With LAK, we obtain for La2GeBr2 [P-3m1] (+2.25% shear strain between [1-100] and [11-20]) a calculated energy gap of 0.56 eV.
With GGA-PBEsol, we obtain for IrRbSbO6 [P312] (shear strain of +3.6% between the [11-20] and [0001] directions) a calculated energy gap of 0.00 eV.
With HSE06+D3, we obtain for C18H8N4O2 [C2/m] (under an applied pressure of 1.5 GPa) a calculated energy gap of 2.72 eV.
Calculations on CaSiF6 [R-3] with HSE06 yield a calculated energy gap of 9.78 eV.
Calculations on β-PbO [Pbcm] (+3.6% biaxial strain parallel to (100)) with HSE06 yield a calculated energy gap of 2.98 eV. When unstrained PbO (Pbcm) is measured, the band gap is 2.7 eV (at an unstated temperature).
Calculations on PbZrO3 [R-3c] (+1.5% shear strain between [1-100] and [0001]) with HSE06 yield a calculated energy gap of 3.55 eV.
Calculations on C14H18Br2I2N2 [P-1] with HSE06 yield a calculated energy gap of 3.56 eV.
With HSE06+D3(BJ), we obtain for C3H20N4Se10 [Fmm2] a calculated energy gap of 1.95 eV.
Calculations on Zn6Cd3BeS10 [Pm] with revPBE0 yield a calculated energy gap of 3.52 eV.
Calculations on TiCo2Ag2Se6 [P-31m] with LDA yield a calculated energy gap of 0.00 eV.
Calculations on body-centered cubic Nb (+0.8% biaxial strain parallel to (110)) with HISS+SOC yield a calculated energy gap of 0.00 eV. Measurements on unstrained Nb (Im-3m) find a band gap of 0 eV (a metal, no gap).
Calculations on Na3PS4 [Pmn21] with M06 yield a calculated energy gap of 4.48 eV. In experiments on Na3PS4 (P-421c), the band gap is 4.05 eV (powder, UV-vis diffuse reflectance).
Calculations on Ti2TaSe6 [C2/m] (-2.4% biaxial strain parallel to (001)) with HSE06+D3(BJ) yield a calculated energy gap of 0.00 eV.
Calculations on Sr3Li2Fe2O5Se2 [I4/mmm] with r²SCAN yield a calculated energy gap of 0.00 eV.
With r²SCAN, we obtain for A15 InNb3 (+1% biaxial strain parallel to (001)) a calculated energy gap of 0.00 eV. Experimentally, unstrained InNb3 (Pm-3n) has a band gap of 0 eV (a metal, no gap).
With HSE06, we obtain for NiAs-type PtSb [P63/mmc] a calculated energy gap of 0.00 eV. When it is measured, the band gap is 0 eV (B8_1, a metal, no gap).